First-principles data

| Crystal | Space group | Case | expt. | Method | Remark | Result |
|---|---|---|---|---|---|---|
| H₈CdCuO₄Cl₄ | P1̄ | neutral H vacancy (V_{H}) (site 3 of 4), 36-atom cell | - | r2SCAN meta-GGA | - | net spin magnetisation per cell 1 μB; maximum local spin moment 0.630 μB |
| Al₂Nb₂Ti₃C₃ | R3m | Nb-site Zr (Zr_{Nb}) (site 2 of 2), 25% Zr | - | AM05 | - | DOS near EF (about ±0.4 eV) 0.362 states/eV per atom |
| InNiRbCl₆ | P312 | - | - | MACE-MPA-0 (machine-learned potential) | - | bulk modulus 16 GPa |
| PdSnTe4 | P21/c | - | - | HSE06 hybrid DFT | - | DOS near EF (about ±0.4 eV) 0.431 states/eV per atom |
| Sn₂AuCo₃ | - | (101̄0)-oriented film, about 11 Å thick (on the ordered crystal's own axes), with In for the outermost Sn | - | DFT (PBEsol) | - | calculated VBM–CBM gap 0.00 eV |
| Cs2TaI6 | Fm-3m | S substituting for I, 1 in 24 | - | DFT (PBEsol) | - | DOS near EF (about ±0.4 eV) 0.621 states/eV per atom |
| RuHf₂Si₂ | P4/mbm | - | - | MACE-MPA-0 (machine-learned potential) | - | elastic constant C44 120.5 GPa; ν_VRH 0.306; longitudinal wave velocity of the polycrystalline aggregate 5.109 km/s; transverse elastic wave velocity in the polycrystal 2.699 km/s; Debye temperature from elastic constants 354.7 K |
| layered NbLiO₂ | - | Li-site Al (Al_{Li}), 1 in 8 | - | r2SCAN meta-GGA | - | lattice parameter a 2.890 Å; lattice parameter c 10.49 Å; average bond length at the dopant site (6 nearest neighbors) 1.939 Å; volume change per atom -0.071 % |
| MnCo2Al | Fm-3m | Bi substituting for Mn, 1 in 8 | - | r2SCAN meta-GGA | - | ΔE_sub 2.85 eV |
| In₂Cu₄MnTi | P4/mmm | - | - | DFT (PBEsol) | - | lattice parameter a 4.365 Å; lattice parameter c 6.058 Å |
| Cu₅Sc | P6/mmm | - | - | r2SCAN meta-GGA | - | DOS near EF (about ±0.4 eV) 0.547 states/eV per atom |
| GaInScN₃ | Cm | neutral native Ga interstitial (Gaᵢ), 36-atom cell | - | HSE06 hybrid DFT | doubtful | calculated widest gap in the density of states around EF 0.964 eV |
| pyrochlore Hf₂Gd₂O₇ | - | Hf-site Bi (Bi_{Hf}), 1 in 8 | - | DFT (PBEsol) | - | lattice parameter a 10.54 Å; average bond length at the dopant site (6 nearest neighbors) 2.220 Å; volume change per atom 1.755 % |
| HfTaNb | P3m1 | (11-20) surface, 7.0 Å film | - | r2SCAN meta-GGA | - | γ_surf 2.19 J/m^2 |
| Pd₅Ti₃ | P4/mmm | Ti-site As (As_{Ti}) (next to 10 Pd and 4 Ti), 1 in 12 | - | PET-MAD-S 1.6 (machine-learned potential) | - | ΔE_sub 1.01 eV |
| La6As2P3Se | P-1 | neutral As-on-P antisite (site 2 of 2), 36-atom cell, from the pure elements | - | r2SCAN meta-GGA | - | formation energy E_f 0.00 eV |
| BiLaCs₂Se₄ | P2/m | Bi-site Zn (Zn_{Bi}), 1 in 4 | - | r2SCAN+rVV10 | - | net spin magnetisation per cell 0.996 μB; maximum local spin moment 0.208 μB |
| Sc3CoAu2 | P4/mmm | neutral Sc-on-Co antisite, 24-atom cell, from the pure elements | - | r2SCAN meta-GGA | doubtful | formation energy E_f 1.84 eV |
| ZrSe₅ | Cmcm | freestanding sheet, 2 layers | - | vdW-DF2 | - | vacuum work function 5.61 eV |
| Al₇Zn₂Y₃ | R3̄m | neutral Al antisite on the Zn site (Al_{Zn}), 48-atom cell | - | SOGGA | doubtful | DOS near EF (about ±0.4 eV) 0.362 states/eV per atom |
| Ga2PAs | P21/m | - | Ga2PAs (alloy, F-43m): band gap = 2.0 eV (300 K) | HSEsol | - | calculated VBM–CBM gap 1.03 eV |
| Nb₃S₄ | P6₃/m | S-site C (C_{S}) (4-fold site), 12.5% C | - | DFT (PBEsol) | - | DOS near EF (about ±0.4 eV) 0.448 states/eV per atom |
| CuIrRu | - | (101)-oriented film, about 10 Å thick, with Rh for the outermost Cu | - | HISS | - | calculated VBM–CBM gap 0.00 eV |
| AlFeBi₂O₆ | R3̄ | neutral Al antisite on the Fe site (Al_{Fe}), 40-atom cell, from the pure elements | - | HSE06 hybrid DFT | not the ground state; doubtful: it includes the strain energy of another functional's geometry | formation energy E_f -3.52 eV |